With PBEsol, we obtain for Al4AsGaP4 in R3m, #160 a bulk modulus B_0 of 83 GPa.

With r2SCAN, we obtain for Ba(La) in B2Ir3La in P6/mmm, #191 (with 25% barium) a cell length a of 5.709 Å, a unit-cell edge length c of 2.969 Å, an average of the 20 shortest interatomic distances from the doping site of 3.220 Å and a relative variation of the volume per atom of 0.254 %.

With SevenNet-0 (machine-learned potential), we obtain for akimotoite (MgSiO3) in R-3 a cell volume per atom of 9.1 Å³/atom. Experiment gives it a volume of 8.75 Å³/atom (diffraction).

With PBEsol, we obtain for Ni3Pt2 in C2/m, #12 an electronic density of states near the Fermi level (within about 0.4 eV) of 1.488 states/eV per atom, a spin polarisation near the Fermi level of -41.36 % and a largest on-site spin moment of 0.672 μ_B.

Calculations on Al6GaN8Sc in F-43m, #216 with AM05 (remark: doubtful: it includes the strain energy of another functional's geometry) yield an energy of mixing ΔE_mix (reference states: GaAl3N4 and ScAl3N4, both in space group P-43m) of 4.833 meV atom⁻¹.

Calculations on NbSi6Ta2 in C222, #21 with PET-OMat-S (machine-learned potential) yield a bulk modulus B_0 of 178 GPa.

With PBEsol, we obtain for the (11-20) surface of GaAlPSb in R3m (6.2 Å film) a mean nearest-neighbour distance of 2.431 Å, a slab thickness d between the centres of the outermost atoms of 4.927 Å and a shortest interatomic contact of 2.330 Å.

With PET-OMat-S+D3(BJ) (machine-learned potential), we obtain for δ-gallium selenide a ΔH_f of -0.56 eV atom⁻¹. Experiment gives GaSe (P-6m2) a formation enthalpy of -159 kJ/mol, or -0.824 eV/atom (298 K).

With LDA, we obtain for Al5P4As in R3m a cell length a of 3.877 Å and a unit-cell edge length c of 47.48 Å.

Calculations on C8MoSi7 in R3m, #160 with PET-OMAD-S (machine-learned potential) yield a bulk modulus B_0 of 214 GPa.

Calculations on a (100) surface slab of Cl4H2Mg3 (≈7-Å-thick layer, indices in the ordered crystal's lattice basis) with PBE yield a CBM depth below vacuum of 2.90 eV.

Calculations on a (010) slab of In3Lu2N5 in Immm, #71 (film thickness 9.5 Å) with PBE yield a CBM depth below vacuum of 3.76 eV.

With PBE, we obtain for Cd(In) in CuAl2-type AgIn2 (with 6.25% cadmium) an electronic density of states near the Fermi level (within about 0.4 eV) of 0.389 states/eV per atom.

With PET-OMat-S (machine-learned potential), we obtain for FeNiSi4 in R-3m, #166 a ΔH_f of -0.35 eV atom⁻¹.

With PET-MAD-S 1.6+D3(BJ) (machine-learned potential), we obtain for Si(i)^{0} in Ge7Si in Cmm2, #35 (-1% biaxial (110) strain, 32-atom supercell, Si-rich conditions) a formation energy E_f of 4.19 eV.

Calculations on C2NbTa in P-6m2, #187 with r2SCAN yield a cell volume per atom of 13.1 Å³/atom.